Simulation summary

When B2 TiRu (Pm-3m) (-0.8% biaxial strain in the (001) plane) is calculated with PBE, the atomic volume is 14.4 Å³/atom. Measurements on unstrained TiRu (Pm-3m) find a volume of 14.42 Å³/atom (diffraction).

When Au₉Ag₂PdIn₃ intermetallic (P3m1, no. 156) is calculated with MACE-MPA-0 (machine-learned potential), the enthalpy of formation is -0.04 eV per atom.

We ran PBEsol on Sn3GeTe4 (R3m) and found that its a-axis lattice constant is 8.783 Å, its lattice parameter c is 10.89 Å, its volumetric mass density is 6.429 g/cm3, its mean NN distance is 2.958 Å, its min. Ge–1NN distance is 2.859 Å and its first-shell Ge bond distance (max.) is 2.859 Å.

When ordered GaTe₀.₅Se₀.₅ (R3m, no. 160) is calculated with MACE-MPA-0+D3(BJ) (machine-learned potential) (remark: without LO-TO splitting), the highest phonon wavenumber at q = 0 (without LO–TO splitting) is 264 cm⁻¹.

When Y3NbO7 (Cmmm) is calculated with PET-MAD-S 1.6 (machine-learned potential), the atomic volume is 13.5 Å³/atom.

When PtPdNi₂ intermetallic (C2/m, no. 12) (+2% uniaxial strain along [100], other dimensions held) is calculated with PBEsol, the total magnetic moment per atom is 0.51 μB per atom.

We ran PBEsol on the tantalum vanadium oxide TaVO₅ (Pnma, no. 62) (-3.6% biaxial strain in the (001) plane, other dimensions held) and found that its electron band mass is 0.66 m_0.

When the tin zinc oxide SnZnO₂ (P4mm, no. 99) is calculated with rVV10, the enthalpy of formation is -1.28 eV per atom.

When cubic scandium nitride is calculated with rev-vdW-DF2, the mean density of states in a window of roughly ±0.2 eV centred on EF is 0.023 states/eV per atom, the G_Hill is 164.4 GPa, the Young's modulus (Voigt–Reuss–Hill average) is 390.4 GPa, the C11 is 416.4 GPa, the C12 is 103.8 GPa and the C44 is 170.1 GPa.

We ran r²SCAN on the strontium titanium zirconium oxide SrTi₂ZrO₆ (P4/mmm, no. 123) (at 12 GPa) (remark: doubtful) and found that its total magnetic moment per atom is 0.00 μB per atom.

We ran PBE on Pb₄C₃Ge (Cm, no. 8) and found that its enthalpy of formation is 0.77 eV per atom.

We ran LAK on H2PbRu2As2O10 (C2/m) (remark: not the ground state) and found that its total magnetic moment per atom is 0.12 μB per atom.

When MoTi₂CN₂ (Imm2, no. 44) is calculated with PET-OMAD-S (machine-learned potential), the bulk modulus is 269 GPa.

We ran PBE on the barium strontium titanium oxide Ba₂SrTi₃O₉ (Pmm2, no. 25) (+0.5% uniaxial strain along [100]) and found that its strain energy per atom is 0.191 meV atom⁻¹ and its uniaxial stress (+ tensile, − compressive) is 0.944 GPa.

When a sheet of NbMoTe4 is calculated with r2SCAN+SOC, the vacuum work function is 5.06 eV.

We ran HSE06@PBE on SnO (tin monoxide) (Cmc2₁, no. 36) and found that its calculated VBM–CBM gap is 2.08 eV. When SnO (P4/nmm) is measured, the band gap is 0.7 eV (indirect, optical absorption).